Formula & Space group & System & Method & Remark & Volume [Å³/atom] & measured \\
\hline
caesium hexafluorotitanate (Cs$_2$TiF$_6$) & P-3m1, No. 164 & - & r²SCAN & - & 18.4 & volume = 18.59 Å³/atom (295 K, diffraction) \\
pre-perovskite PbTiO3 & I4/m & - & SevenNet-0 (machine-learned potential) & - & 15.4 & volume = 14.65 Å³/atom (293 K, diffraction) \\
wurtzite cadmium selenide & P6$_3$mc, No. 186 & - & PBE+D3(BJ) & - & 28.6 & volume = 28.05 Å³/atom (diffraction) \\
BZO (BaZrO$_3$) & P6$_3$/mmc, No. 194 & - & PET-OMat-S (machine-learned potential) & - & 15.8 & BaZrO3 (Pm-3m): volume = 14.73 Å³/atom (diffraction) \\
Hf2Ag & I4/mmm & - & GGA-PBEsol & doubtful & 19.8 & - \\
fluorite iridium dioxide & Fm-3m, No. 225 & - & GGA-PBEsol & - & 9.8 & IrO2 (P42/mnm): volume = 10.68 Å³/atom (diffraction) \\
B2 YAg & - & - & GGA-PBEsol & - & 23.0 & volume = 23.70 Å³/atom (diffraction) \\
HFeS$_2$ & Cmcm, No. 63 & under 9 GPa & GGA-PBEsol & doubtful & 12.5 & - \\
WGeSi & Ibam & +2.4% uniaxial strain along [010] & GGA-PBEsol & - & 14.4 & - \\
A15 V$_3$As & - & - & GGA-PBE & - & 13.2 & - \\
B$_5$AlN$_6$ & R3, No. 146 & [0001] axis strained uniaxially by +2% & GFN1-xTB (tight binding) & - & 6.9 & - \\
NbMoN2 & P-3m1 & at 5 GPa & WC & - & 10.1 & - \\
cubic lithium antimonide & - & - & PBE+D3 & - & 16.6 & volume = 17.75 Å³/atom (diffraction) \\
Na$_2$BaNBr & P4/mmm, No. 123 & biaxial ε$_∥$ = +3%, (110) plane & MACE-MPA-0 (machine-learned potential) & - & 27.6 & - \\
CoZnTe$_2$ & P-4m2, No. 115 & - & GGA-PBEsol & - & 25.5 & - \\
silicon-III & - & - & MACE-MPA-0 (machine-learned potential) & - & 18.4 & volume = 18.26 Å³/atom (diffraction) \\
Cs4H4Se3SO16 & P1 & - & GGA-PBEsol & - & 17.2 & - \\
ordered Hf$_{0.25}$Ti$_{0.75}$ & P-6m2, No. 187 & - & PET-OMAD-S (machine-learned potential) & - & 18.0 & - \\
Zn4Te3S & P-43m & - & PBE+D3(BJ) & - & 26.1 & - \\
CoIrNi$_2$Si$_8$ & R-3m, No. 166 & [0001] axis strained uniaxially by +1% & PET-OMAD-S (machine-learned potential) & - & 13.5 & - \\
SnHfSiO6 & P2 & - & PET-OMAD-S (machine-learned potential) & - & 19.9 & - \\
ordered Sn$_{0.25}$Si$_{0.25}$Ge$_{0.5}$ & R3m, No. 160 & [0001] axis strained uniaxially by -1.2% & GGA-PBEsol & - & 24.6 & - \\
tungsten disulphide (WS$_2$) & P6$_3$/mmc, No. 194 & [11-20] axis strained uniaxially by +1% & GFN1-xTB (tight binding) & - & 17.2 & unstrained WS2 (P63/mmc): volume = 17.68 Å³/atom (diffraction) \\
ordered Mg$_{0.8}$Cd$_{0.2}$Te & R3m, No. 160 & - & PBE+D3(BJ) & - & 33.9 & - \\